Within r2SCAN, Zn₇S₅Te₂ (R3m, #160) is found to have a mean atomic volume of 22.0 Å³/atom. NbWMo₄ (Cmmm, #65) was studied in r2SCAN, where its mean atomic volume equals 16.0 Å³/atom. Within PBEsol, Y₃LuGa₄ (Cm, #8) is found to have a mean atomic volume of 22.7 Å³/atom. BaBi₂S₆ (P3̄1m, #162) was studied in r2SCAN, where its mean atomic volume equals 30.2 Å³/atom. InAl₃As₄ (P4̄3m, #215) (+1.6% uniaxial strain along [001]) was studied in GFN1-xTB (tight binding), where its mean atomic volume equals 22.7 Å³/atom. Within r2SCAN+SOC, LaPd₂Sn₂ (C2/m, #12) is found to have a mean atomic volume of 23.1 Å³/atom. LaTi₂Ga₂ (I4/mmm, #139) was studied in r2SCAN, where its mean atomic volume equals 21.4 Å³/atom. Ni₃N (nickel nitride) (P6₃22, #182) (+1.2% biaxial strain in the (10-10) plane) was studied in r2SCAN, where its mean atomic volume equals 9.7 Å³/atom. M-type lutetium tantalate (C2/c, #15) (-0.5% uniaxial strain along [001]) was studied in r2SCAN, where its mean atomic volume equals 11.8 Å³/atom. As measured, unstrained LuTaO4 (P2/c) has a volume of 11.92 Å³/atom (diffraction). Within PET-OMat-S (machine-learned potential), Ca₂GaSn (P4/mmm, #123) is found to have a mean atomic volume of 27.0 Å³/atom. Within r2SCAN+SOC, Sr₃AuN (Pm3̄m, #221) is found to have a mean atomic volume of 27.3 Å³/atom. ScRu₂Si₂ (I4/mmm, #139) was studied in r2SCAN, where its mean atomic volume equals 15.7 Å³/atom. Ag2CdGeS4 (I-42m) was studied in PBEsol, where its mean atomic volume equals 22.3 Å³/atom. LaY₂Ga (Pmm2, #25) was studied in PBEsol, where its mean atomic volume equals 27.4 Å³/atom. Ga₃P₂As (I4̄m2, #119) was studied in PBEsol, where its mean atomic volume equals 20.9 Å³/atom. Within GFN1-xTB (tight binding), In₄NAs₂P (R3m, #160) is found to have a mean atomic volume of 24.5 Å³/atom. Within MS-PBEl, ZrSn6 (Fm-3m) is found to have a mean atomic volume of 26.6 Å³/atom. Within SevenNet-0 (machine-learned potential), Ir2CrGaO8 (Immm) is found to have a mean atomic volume of 10.8 Å³/atom. NbGe₂ (niobium digermanide) (Fddd, #70) was studied in PBEsol, where its mean atomic volume equals 16.0 Å³/atom. HfNb₂N (P4/nmm, #129) was studied in HSE12s, where its mean atomic volume equals 15.0 Å³/atom. GeSb₂Te₄ (GST124) (R3m, #160) (+3% uniaxial strain along [11-20]) was studied in LDA, where its mean atomic volume equals 30.6 Å³/atom. Ga2BN2Sb (Cm) was studied in HSE06, where its mean atomic volume equals 15.5 Å³/atom. InGa₃AsBi₃ (Amm2, #38) was studied in MACE-MPA-0+D3(BJ) (machine-learned potential), where its mean atomic volume equals 30.7 Å³/atom. Within r2SCAN, ZnCdSn₂P₂As₂ (C2, #5) is found to have a mean atomic volume of 25.4 Å³/atom. Within r2SCAN, Al₄GaP₃Se₃ (Pmm2, #25) is found to have a mean atomic volume of 22.5 Å³/atom. ZrTiGe₂O₈ (Immm, #71) was studied in PBEsol, where its mean atomic volume equals 10.5 Å³/atom. Within r2SCAN, AuSbSe₂ (R3̄m, #166) is found to have a mean atomic volume of 30.5 Å³/atom. TaFeIr₂ (I4̄m2, #119) was studied in r2SCAN (remark: not the ground state), where its mean atomic volume equals 14.6 Å³/atom. SnSi₂ (Imma, #74) was studied in PET-OMAD-S (machine-learned potential), where its mean atomic volume equals 24.0 Å³/atom. InAl₂NAs₂ (Imm2, #44) (-1.5% biaxial strain in the (100) plane) was studied in PBEsol, where its mean atomic volume equals 19.2 Å³/atom. Within r2SCAN, CdHg₃Se₄ (Cm, #8) is found to have a mean atomic volume of 29.4 Å³/atom. VW₃Se₇Te (P3m1, #156) was studied in rVV10, where its mean atomic volume equals 21.9 Å³/atom.